a hybrid's calculation of manganese's light (HSE06 ΔSCF on r2SCAN+U's structure, scaled to measurement) gives Mg5O(OH)8 in P-3m1 an energy of Mn²⁺'s emission of 1.601 eV. a hybrid's calculation of manganese's light (HSE06 ΔSCF on r2SCAN+U's structure, scaled to measurement) gives LiMg3(PO4)(P2O7) in Pnma an energy of Mn²⁺'s emission of 1.97 eV. a hybrid's calculation of manganese's light (HSE06 ΔSCF on r2SCAN+U's structure, scaled to measurement) gives SrZn2O3 in Immm an energy of Mn²⁺'s emission of 1.572 eV. a hybrid's calculation of manganese's light (HSE06 ΔSCF on r2SCAN+U's structure, scaled to measurement) gives SrZnO2 (strontium zinc oxide) in Pnma an energy of Mn²⁺'s emission of 2.141 eV. a hybrid's calculation of manganese's light (HSE06 ΔSCF on r2SCAN+U's structure, scaled to measurement) gives CaYO(BO3) in Pnma an energy of Mn²⁺'s emission of 1.999 eV. a hybrid's calculation of manganese's light (HSE06 ΔSCF on r2SCAN+U's structure, scaled to measurement) predicts that Mg2ZnO3 (magnesium zinc oxide) in Cmc21 has an energy of Mn²⁺'s emission of 2.321 eV. a hybrid's calculation of manganese's light (HSE06 ΔSCF on r2SCAN+U's structure, scaled to measurement) predicts that Mg(ClO4)2 (magnesium perchlorate) in P21/c has an energy of Mn²⁺'s emission of 1.936 eV. a hybrid's calculation of manganese's light (HSE06 ΔSCF on r2SCAN+U's structure, scaled to measurement) gives CaTh(AsO4)2 in I-4m2 an energy of Mn²⁺'s emission of 2.563 eV. a hybrid's calculation of manganese's light (HSE06 ΔSCF on r2SCAN+U's structure, scaled to measurement) gives Na2MgGeO4 in Pc an energy of Mn²⁺'s emission of 2.352 eV. a hybrid's calculation of manganese's light (HSE06 ΔSCF on r2SCAN+U's structure, scaled to measurement) predicts that Zn2SiO4 in I-42d has an energy of Mn²⁺'s emission of 2.299 eV. a hybrid's calculation of manganese's light (HSE06 ΔSCF on r2SCAN+U's structure, scaled to measurement) predicts that MgCl2·H2O in Pnma has an energy of Mn²⁺'s emission of 1.816 eV. a hybrid's calculation of manganese's light (HSE06 ΔSCF on r2SCAN+U's structure, scaled to measurement) predicts that CaIn2O4 (calcium indate) in Fd-3m has an energy of Mn²⁺'s emission of 2.486 eV. a hybrid's calculation of manganese's light (HSE06 ΔSCF on r2SCAN+U's structure, scaled to measurement) predicts that MgAl2GeN4 in I-42m has an energy of Mn²⁺'s emission of 2.044 eV. a hybrid's calculation of manganese's light (HSE06 ΔSCF on r2SCAN+U's structure, scaled to measurement) gives cation-ordered wurtzite Zn3WN4 an energy of Mn²⁺'s emission of 2.07 eV. a hybrid's calculation of manganese's light (HSE06 ΔSCF on r2SCAN+U's structure, scaled to measurement) gives Ca2P2S6 in P21/c an energy of Mn²⁺'s emission of 1.61 eV. a hybrid's calculation of manganese's light (HSE06 ΔSCF on r2SCAN+U's structure, scaled to measurement) gives CdZn2S3 (cadmium zinc sulfide) in Cc (ion: Mn2+, site: Zn) an energy of Mn²⁺'s emission of 2.112 eV.